Simulation summary

compound, space group, case, functional, result, lab value
MoVGe₄, "Pmc2₁, no. 26", -, PET-OMat-S (machine-learned potential), enthalpy of formation -0.12 eV atom⁻¹, -
ZrSiO₄, "C222₁, no. 20", -, SevenNet-0 (machine-learned potential), atomic volume 21.6 Å^3/atom, ZrSiO4 (I41/amd): volume = 10.99 Å³/atom (diffraction)
ZnCd₂SeTe₂, "P3m1, no. 156", "(0001) biaxial strain, ε = +1.5%", DFT-PBE, electron band mass 0.07 mₑ, -
L12 Pt₃Sc, -, -, DFT-r2SCAN, density of states within about 0.2 eV of the Fermi energy 0.640 states/eV per atom; average band velocity magnitude at EF 4.151 10⁵ m/s, -
WP2, Cmc21, +2.4% biaxial strain in the (001) plane, DFT-PBE, density of states within about 0.2 eV of the Fermi energy 0.218 states/eV per atom; strain energy per atom 20.08 meV atom⁻¹; average of the two in-plane principal stresses (tension taken as positive) 8.698 GPa, -
CuAu-I ordered GaInAs₂, -, -, optB88-vdW, bulk modulus B0 53 GPa, -
MgZn3O4, P3m1, -1.2% biaxial strain in the (0001) plane, PBE0+D3(BJ), calculated Eg (direct) 3.536 eV, "Mg0.25Zn0.75O (alloy, wurtzite, P63mc): band gap = 3.8 eV (film, 300 K, optical absorption)"
NiMnCuF₆, "P4₂nm, no. 102", -, PBE+U, unit-cell edge length a 4.768 angstrom; lattice parameter c 9.689 angstrom, -
Ga₆TeSe₂S₃, -, 2D sheet, DFT-PBEsol, electron band mass 0.19 mₑ, -
Cr₂WVN₂, "P4mm, no. 99", -, PET-OMat-S (machine-learned potential), enthalpy of formation -0.47 eV atom⁻¹, -
Li2O, Fm-3m, +1.6% biaxial strain in the (111) plane, DFT-PBEsol, "lowest Γ-point phonon frequency excluding acoustic modes (imaginary reported as negative) 418.5 1/cm; orientationally averaged electronic relative permittivity εr,∞ 2.963", unstrained Li2O (Fm-3m): electronic permittivity = 2.68 (infrared reflectivity)
ZnMgO₂, "P3m1, no. 156", "(0001) biaxial strain, ε = -3%", GW (G0W0@PBE), calculated band gap 3.60 eV, "ZnMgO2 (alloy, P63mc): band gap = 4.5 eV (film)"